Simulation summary

Crystal  Space group  Case  Theory  Volume [Å³/atom]  expt.
B2 ScRu  Pm-3m  -  PBE+rVV10L  16  volume 16.43 Å³/atom (diffraction)
MgMoN2  P63/mmc  -1% biaxial strain in the (0001) plane  DFT-PBE  10  unstrained MgMoN2 (P63/mmc): volume 9.68 Å³/atom (298 K, diffraction)
fcc Ca  Fm-3m  -  DFT-PBEsol  41  volume 43.63 Å³/atom (299 K, diffraction)
AgCu2Sb  P-6m2, #187  -  DFT-PBEsol  17  -